DFT results

Task: estimate the PBEsol result for Ni3Cu3Sn2 (Pm) (+3% biaxial strain in the (001) plane).
Answer: density of states within about 0.2 eV of the Fermi level 0.556 states/eV per atom

Q: What does LDA give for Mn2FeCo (Pmmm, orthorhombic) (remark: doubtful)?
A: The density of states within about 0.2 eV of the Fermi level is 1.480 states/eV per atom.

Task: estimate the vdW-DF2 result for WGeSi (I4mm) (+2.25% biaxial strain in the (100) plane).
Answer: density of states within about 0.2 eV of the Fermi level 0.237 states/eV per atom and mean Fermi velocity 4.626 10⁵ m/s

Task: estimate the PBE+D3(BJ) result for PbSnAs2 (R3m, rhombohedral) (keeping the PbGeAs2 lattice).
Answer: density of states within about 0.2 eV of the Fermi level 0.225 states/eV per atom and mean Fermi velocity 3.895 10⁵ m/s

Task: estimate the LDA result for CuSe (P4/nmm).
Answer: density of states within about 0.2 eV of the Fermi level 0.671 states/eV per atom and mean Fermi velocity 4.585 10⁵ m/s

Task: estimate the rSCAN result for Ti2HfMoC4 (C2/m, monoclinic) (uniaxial [010] strain of -2.4%).
Answer: density of states within about 0.2 eV of the Fermi level 0.323 states/eV per atom

Q: What does LDA (VWN) give for LaIrGe3 (I4mm, tetragonal) (at a pressure of 4 GPa)?
A: The density of states within about 0.2 eV of the Fermi level is 0.314 states/eV per atom.

Task: estimate the AM05 result for PtNi3Si4 (Pm, monoclinic) (ε_biax = -0.75% in the (001) plane).
Answer: density of states within about 0.2 eV of the Fermi level 0.290 states/eV per atom

Q: What does PBE give for Li4Ag2ZnGe (R3m, rhombohedral) (uniaxial [0001] strain of +0.75%)?
A: The density of states within about 0.2 eV of the Fermi level is 0.260 states/eV per atom.

Q: What does PBE+D3 give for copper antimony diselenide (R3m, rhombohedral)?
A: The density of states within about 0.2 eV of the Fermi level is 0.423 states/eV per atom.

Task: estimate the PBEsol result for Pd2Mg3 (P-3m1) (on the lattice of Pd2In3).
Answer: density of states within about 0.2 eV of the Fermi level 0.389 states/eV per atom, Drude plasma energy (mean over directions) 6.342 eV, Drude plasma energy (in the basal plane) 6.245 eV, Drude plasma energy (along c) 6.532 eV, resistivity times mean free path, ρλ (mean over directions) 11.01 10⁻¹⁶ Ω m² and resistivity times mean free path, ρλ (in the basal plane) 11.52 10⁻¹⁶ Ω m²

Task: estimate the optB88-vdW result for SnSi7 (P3m1) (-1% biaxial strain in the (0001) plane).
Answer: density of states within about 0.2 eV of the Fermi level 0.097 states/eV per atom

Task: estimate the PBE result for Li4AsI (I4/mmm, tetragonal).
Answer: density of states within about 0.2 eV of the Fermi level 0.099 states/eV per atom

Task: estimate the revPBE result for Au7Cu3 (C2, monoclinic).
Answer: density of states within about 0.2 eV of the Fermi level 0.318 states/eV per atom

Q: What does WC give for La2BiAlO6 (P4/mmm, tetragonal) (remark: doubtful)?
A: The density of states within about 0.2 eV of the Fermi level is 0.317 states/eV per atom.

Task: estimate the LAK result for MgSn2CdS4 (Cmmm, orthorhombic) (at a pressure of 4 GPa).
Answer: density of states within about 0.2 eV of the Fermi level 0.118 states/eV per atom

Task: estimate the r2SCAN result for MoWCrN3 (P3m1, trigonal).
Answer: density of states within about 0.2 eV of the Fermi level 0.702 states/eV per atom

Task: estimate the PBEsol result for Ru3HgC (Pm-3m, cubic) (under uniaxial strain of -3% in the [110] direction, other dimensions fixed).
Answer: density of states within about 0.2 eV of the Fermi level 1.283 states/eV per atom, energy relative to the unstrained cell 17.58 meV/atom and uniaxial stress, positive in tension -14.90 GPa

Task: estimate the WC result for fcc rhodium.
Answer: density of states within about 0.2 eV of the Fermi level 1.296 states/eV per atom, mean Fermi velocity 6.115 10⁵ m/s, shear modulus (Hill average) 166.3 GPa, Young's modulus (Hill average) 418.7 GPa, elastic constant C11 451.7 GPa and elastic constant C12 208.3 GPa
In the lab, Rh (Fm-3m) shows a shear modulus of 149 GPa, a Young's modulus of 386 GPa (293 K, 99% purity), a C11 of 413 GPa (fcc, 300 K) and a C12 of 193.5 GPa (single crystal, 300 K).

Task: estimate the PBE result for CoAg2Cu (P-6m2, hexagonal).
Answer: density of states within about 0.2 eV of the Fermi level 0.706 states/eV per atom, mean Fermi velocity 4.476 10⁵ m/s, spin polarisation near the Fermi level -54.86 % and largest spin moment on one atom 1.803 μB

Task: estimate the PBEsol result for PtCu (P4/mmm, tetragonal) (remark: doubtful).
Answer: density of states within about 0.2 eV of the Fermi level 0.886 states/eV per atom

Q: What does LDA give for TiHfSiGe (Pmm2, orthorhombic)?
A: The density of states within about 0.2 eV of the Fermi level is 0.539 states/eV per atom.

Task: estimate the PBEsol result for Hf3AuZn2 (P-3m1, trigonal).
Answer: density of states within about 0.2 eV of the Fermi level 0.951 states/eV per atom

Task: estimate the MS2 result for B2NAs (P-6m2, hexagonal) (keeping the B2NP lattice).
Answer: density of states within about 0.2 eV of the Fermi level 0.002 states/eV per atom